{"compound": "ZrTe", "space_group": "Fm-3m", "method": "PBEsol", "formation energy from the elements [eV per atom]": -0.57}
{"compound": "Zr3Ti3WN7", "space_group": "Cm", "method": "WC", "remark": "doubtful: it includes the strain energy of another functional's geometry", "formation energy from the elements [eV per atom]": -1.63}
{"compound": "In6N5P", "space_group": "P3m1", "method": "PBEsol", "formation energy from the elements [eV per atom]": 0.01}
{"compound": "TiSiC2", "space_group": "P3m1", "method": "WC", "remark": "doubtful: it includes the strain energy of another functional's geometry", "formation energy from the elements [eV per atom]": -0.18}
{"compound": "TlAlPAs", "space_group": "R3m", "method": "r2SCAN", "remark": "doubtful: it includes the strain energy of another functional's geometry", "formation energy from the elements [eV per atom]": -0.22}
{"compound": "PbSi4", "space_group": "I-4m2", "method": "PBEsol", "formation energy from the elements [eV per atom]": 0.25}
{"compound": "MoSiC2", "space_group": "P63mc", "method": "SCAN", "remark": "doubtful: it includes the strain energy of another functional's geometry", "formation energy from the elements [eV per atom]": 0.29}
{"compound": "Sr3MnGe2O9", "space_group": "C2/c", "method": "PBE+U", "formation energy from the elements [eV per atom]": -2.61}
{"compound": "SnHg3Se2Te2", "space_group": "C2/m", "method": "MACE-MPA-0 (machine-learned potential)", "formation energy from the elements [eV per atom]": -0.16}
{"compound": "InBSb2", "space_group": "P3m1", "method": "PBEsol", "formation energy from the elements [eV per atom]": 0.45}
{"compound": "RbBe3FeF9", "space_group": "P1", "method": "PBE+U", "formation energy from the elements [eV per atom]": -3.33}
{"compound": "ScMn2AlC", "space_group": "P4/mmm", "system": "ferromagnetic", "method": "PBEsol", "formation energy from the elements [eV per atom]": -0.23}
{"compound": "V4SeTe7", "space_group": "P3m1", "method": "LDA", "remark": "doubtful: it includes the strain energy of another functional's geometry", "formation energy from the elements [eV per atom]": -0.33}
{"compound": "ordered Ga0.25Sc0.75N", "space_group": "Pmmm", "method": "rSCAN", "formation energy from the elements [eV per atom]": -1.68}
{"compound": "YSc2Ga3N6", "space_group": "P3m1", "method": "LDA", "remark": "doubtful: it includes the strain energy of another functional's geometry", "formation energy from the elements [eV per atom]": -1.27}
{"compound": "Li2NbOsO6", "space_group": "R-3", "method": "MACE-MPA-0 (machine-learned potential)", "formation energy from the elements [eV per atom]": -2.02}
{"compound": "HAsSe3", "space_group": "R-3", "method": "RPBE+D3", "remark": "doubtful: it includes the strain energy of another functional's geometry", "formation energy from the elements [eV per atom]": 0.28}
{"compound": "ordered In0.25Al0.75As0.25Sb0.75", "space_group": "Cm", "method": "PBEsol", "formation energy from the elements [eV per atom]": -0.14}
{"compound": "ScAuGe", "space_group": "P63mc", "method": "PBEsol", "formation energy from the elements [eV per atom]": -0.79}
{"compound": "Al5Co2MnNi2", "space_group": "P4/mmm", "method": "MACE-MPA-0 (machine-learned potential)", "formation energy from the elements [eV per atom]": -0.56}
{"compound": "CdSn5O6", "space_group": "P4mm", "method": "PBE+D3(BJ)", "formation energy from the elements [eV per atom]": -1.23}
{"compound": "PtSe2", "space_group": "P6_3/mmc", "method": "MACE-MPA-0 (machine-learned potential)", "remark": "doubtful: it includes the strain energy of another functional's geometry", "formation energy from the elements [eV per atom]": 0.01}
{"compound": "Cu2P2Se7", "space_group": "C2/m", "method": "MACE-MPA-0 (machine-learned potential)", "formation energy from the elements [eV per atom]": 0.05}
{"compound": "Na3YBr6", "space_group": "Fm-3m", "method": "MACE-MPA-0 (machine-learned potential)", "formation energy from the elements [eV per atom]": -1.71}
{"compound": "ordered Ga0.5Al0.5P0.5Sb0.5", "space_group": "Pmm2", "method": "PBE", "formation energy from the elements [eV per atom]": -0.29}
{"compound": "ordered Ge0.75Si0.25", "space_group": "Cm", "method": "PBE", "formation energy from the elements [eV per atom]": 0.03}
{"compound": "ScCo6Ge6", "space_group": "P6/mmm", "method": "LDA", "formation energy from the elements [eV per atom]": -0.46}
{"compound": "ReSeTe", "space_group": "P6_3mc", "method": "PBE+D3(BJ)", "formation energy from the elements [eV per atom]": 0.07}
{"compound": "TaNbVN3", "space_group": "P3m1", "method": "LDA", "formation energy from the elements [eV per atom]": -1.53}
{"compound": "AuHgH3", "space_group": "Pm-3m", "method": "PBEsol", "formation energy from the elements [eV per atom]": 0.80}
{"compound": "Be2RuPt", "space_group": "P4/mmm", "method": "PET-OMAD-S (machine-learned potential)", "formation energy from the elements [eV per atom]": -0.49}
{"compound": "WO3", "space_group": "Pbcm", "method": "PBEsol", "formation energy from the elements [eV per atom]": -2.20, "experiment": "WO3 (P21/c): formation enthalpy -842.9 kJ/mol"}